Simulation summary

Fe₃Al₄ (C2/m) was studied in vdW-DF-C09, where its mean density of states in a window of roughly ±0.4 eV centred on EF equals 0.636 states/eV per atom, its spin polarization around the Fermi energy equals -31.94 % and its largest single-site spin moment (m_max) equals 1.873 Bohr magnetons. Within optB88-vdW, the (100) surface of Ca2Pt2In (C2/c) (19.3 Å film) is found to have an E_vac − EF of 3.46 eV. WSeS (Cm) was studied in GFN1-xTB (tight binding) (remark: doubtful: it relaxed to a cell whose proportions differ from the given one's by over 8%), where its incompressibility equals 59 GPa. Pt substituting for Au (next to 9 Au and 3 Zn) in Au3Zn (R-3m) (16.7% Pt) was studied in DFT-r2SCAN, where its cell length a equals 2.911 angstrom, its length of lattice vector c equals 26.85 angstrom, its average of the 12 shortest interatomic distances from the doping site equals 2.822 angstrom and its ΔV/V (per-atom volumes) equals -2.156 %. InGaSe₃ (C2/m) was studied in PET-OMat-S+D3(BJ) (machine-learned potential) (remark: without LO-TO splitting), where its top zone-centre optical mode equals 261 1/cm. Hf₄VS₈Se₂ (Cm) was studied in rVV10, where its enthalpy of formation equals -1.44 eV atom⁻¹. Within HISS, neutral v_Ga (next to 1 N) in Ga₂AlN₂P (P3m1) (24-atom simulation cell) is found to have a mean density of states in a window of roughly ±0.4 eV centred on EF of 0.095 states/eV per atom. Within DFT-PBEsol, neutral Ba_Ir in BaIr₂Ga₉ (P6/mmm) (24-atom simulation cell) is found to have a mean density of states in a window of roughly ±0.4 eV centred on EF of 0.391 states/eV per atom. W2SeTe3 (Pm) was studied in HSE06+D3(BJ), where its mean density of states in a window of roughly ±0.2 eV centred on EF equals 0.118 states/eV per atom. ZrBi (P4/nmm) was studied in DFT-r2SCAN, where its atomic volume equals 25.9 Å3/atom. In experiments on ZrBi (Cmcm), the volume is 24.80 Å³/atom (293 K, diffraction). Within DFT-PBEsol, a K₂NaRhF₆(110) slab (Fm3̄m) (film thickness 8.9 Å) is found to have a computed Eg (direct) of 1.520 eV. Within HISS+SOC, a LaScP(100) slab (I4/mmm) (film thickness 8.3 Å) (remark: doubtful: it includes the strain energy of another functional's geometry) is found to have a surface energy σ of 1.02 J m-2. Ni substituting for Sn in NiAs-type SnCu (P63/mmc) (1 in 16) was studied in DFT-r2SCAN, where its mean density of states in a window of roughly ±0.4 eV centred on EF equals 0.367 states/eV per atom. UAs2 (P4/nmm) was studied in DFT-r2SCAN, where its mean density of states in a window of roughly ±0.2 eV centred on EF equals 1.025 states/eV per atom, its spin polarization around the Fermi energy equals 69.00 % and its largest single-site spin moment (m_max) equals 1.686 Bohr magnetons. Measurements on UAs2 (P4/nmm) find an ordered moment of 1.6 μB (for U, 4.2 K). Within PET-OMat-S (machine-learned potential), neutral Si_Al in La₃PdAl₃Si₂ (P31m) (relative to the pure elements, supercell of 27 atoms) is found to have a defect formation energy of 0.46 eV. Pt₈CuAg (P4/m) was studied in MACE-MPA-0 (machine-learned potential), where its transverse sound velocity vt of the polycrystalline aggregate equals 1.772 km/s and its Debye temperature ΘD from the average sound velocity equals 239.2 K. Within PBEsol+DMFT, a (111)-oriented film of TiAl₃ (approximately 11 Å thick) is found to have a highest long-lived on-site d-electron moment in the paramagnetic (PM) phase of 0.153 Bohr magnetons, a maximum instantaneous local moment of a d shell of 1.669 Bohr magnetons and a quasi-particle mass in units of the bare band mass of 1.124. Within DFT (LDA), As substituting for S (site 2 of 6) in Mo3SnS6Se2 (P3m1) (1 in 18) (remark: doubtful: it includes the strain energy of another functional's geometry) is found to have a substitution energy of 1.71 eV. RhSn₂ (I4/mcm) was studied in AM05, where its mean density of states in a window of roughly ±0.4 eV centred on EF equals 0.369 states/eV per atom. Within DFT-r2SCAN, Na_Sr in BaSrSnO₄ (Cmcm) (1 out of 6) is found to have a cell length a of 5.819 angstrom, a b-axis lattice constant of 12.95 angstrom, a length of lattice vector c of 5.818 angstrom, an average of the 9 shortest interatomic distances from the doping site of 2.897 angstrom and a ΔV/V (per-atom volumes) of -0.054 %. Within HISS+SOC, a 2D form of Mg₂SeI₂ (P3̄m1) (2 layers thick) is found to have a computed energy band gap of 3.53 eV. Mg4MnSTe4 (I-4) was studied in DFT-PBEsol, where its magnetic moment per atom equals 0.50 μB/atom. Hf6PtAl2 (P-62m) was studied in WC, where its mean density of states in a window of roughly ±0.4 eV centred on EF equals 0.866 states/eV per atom. Neutral v_Ca in CaMg₂Rh (Pnma) (32-atom simulation cell) was studied in DFT-r2SCAN, where its mean density of states in a window of roughly ±0.4 eV centred on EF equals 0.439 states/eV per atom. A neutral Si-on-Ni antisite (next to 8 Ni and 4 Si) in Ni5Ga2Si (I4/mmm) (32-atom cell) was studied in AM05 (remark: doubtful: the average over energy may be far from the value at the Fermi level itself, and can even change the other way), where its mean density of states in a window of roughly ±0.4 eV centred on EF equals 0.533 states/eV per atom. A (110)-oriented film of RuPtNi₂Al₂ (approximately 8 Å thick) was studied in DFT-HSE06, where its mean density of states in a window of roughly ±0.2 eV centred on EF equals 0.417 states/eV per atom. A sheet of γ-InSe (R3m) (1 layer) was studied in PBEsol+D3, where its ionization potential equals 6.02 eV. an ordered CdSn₀.₅Si₀.₅P₂(100) slab (I4̄) (film thickness 11.5 Å) was studied in MS1, where its ionization potential equals 5.16 eV. Within DFT-r2SCAN, a Ba₂AgSi(112̄0) slab (R3m) (film thickness 6.8 Å) is found to have a surface energy σ of 0.55 J m-2. Within PET-OMat-S (machine-learned potential), Sn₃GeCSi₇ (Cm) is found to have a transverse sound velocity vt of the polycrystalline aggregate of 2.999 km/s and a Debye temperature ΘD from the average sound velocity of 358.0 K. Ga₂Al₃InN₆ (P1) was studied in GW (G0W0@HSE06), where its strong-absorption edge at α = 10 × 10⁴ cm⁻¹ equals 4.858 eV, its R(589 nm) equals 13.26 %, its index of refraction at 589 nm equals 2.145, its extinction coefficient κ (λ = 589 nm) equals 0.000, its index of refraction at 193 nm equals 2.623 and its extinction coefficient κ (λ = 193 nm) equals 0.426. YPtAuIn (F4̄3m) was studied in DFT-PBEsol, where its mean density of states in a window of roughly ±0.4 eV centred on EF equals 0.458 states/eV per atom.